monoclinic InCuTe2 in C2/m | PBE | cell volume per atom: 25.4 Å3/atom [expt.: InCuTe2 (I-42d): volume 29.33 Å³/atom (diffraction)]
LiAlO2 in P41212, neutral Li-on-Al antisite, 32-atom cell | PBEsol | mean outward displacement of first-shell atoms from the defect site: 0.139 Å | greatest distance moved by any host atom: 0.203 Å
zinc blende GaN in F-43m, Ge on the Ga site (Ge_Ga), substitution level 1/27 | PBE | calculated maximum bandgap in the neighbourhood of the Fermi energy: 1.421 eV | calculated ε(lowest unoccupied) − ε(highest occupied): 0.000 eV [expt.: undoped GaN (cubic, F-43m): band gap 3.3 eV]
1T-HfSe2 in P-3m1, nanosheet, 3 layers thick | r2SCAN+rVV10 | EA: 5.10 eV
chalcopyrite GaAgS2, (110) face, 4.1 Å thin film | HSE06@PBE | ionization potential: 7.15 eV
hexagonal MoP | PBE | cell parameter a: 3.243 Å | lattice parameter c: 3.196 Å | ρ: 7.240 g/cm³ | mean nearest-neighbour distance: 2.461 Å | minimum interatomic distance: 2.461 Å [expt.: a = 3.23, c = 3.2 Å (WC type), density 7.34 g/cm³]
rhombohedral Pb2SSe in R-3m | HSE06 | calculated band gap: 0.69 eV [expt.: PbS0.5Se0.5 (alloy, Fm-3m): band gap 0.33 eV (300 K)]
monoclinic TiHfO4 in P21, (001) face, 15.1 Å thin film | PBEsol | EA: 1.79 eV
cubic Cu2O in Pn-3m, F on the O site (F_O), substitution level 1/8 | PBEsol | cell parameter a: 4.262 Å | average of the 4 shortest interatomic distances from the doping site: 1.987 Å | volumetric strain based on volume per atom: 2.736 %
BaPb3S2O10 in Cm | PBEsol | electron effective mass m*: 0.84 m0
orthorhombic InBr in Cmcm, nanosheet, 3 layers thick | HSE06@PBE | ionization potential: 4.76 eV
cubic CdO in Fm-3m | WC | cell volume per atom: 13.0 Å3/atom [expt.: volume 12.94 Å³/atom (diffraction)]
AuCu3OS in R3m, (11-20) surface, 13.1 Å film | optB88-vdW | EA: 4.48 eV
Ta2O5 in Cmmm, (010) surface, 19.5 Å film | PBEsol | specific surface energy: 0.74 J/m^2
W in Im-3m, (111) surface, 10.9 Å film | PET-MAD-S 1.6 (machine-learned potential) | specific surface energy: 4.00 J/m^2 [expt.: W (Im-3m): mean surface energy 2.9 J/m²]
cubic NiW3 in Pm-3m, (111) face, 11.2 Å thin film | PBEsol | E_vac − E_F: 5.12 eV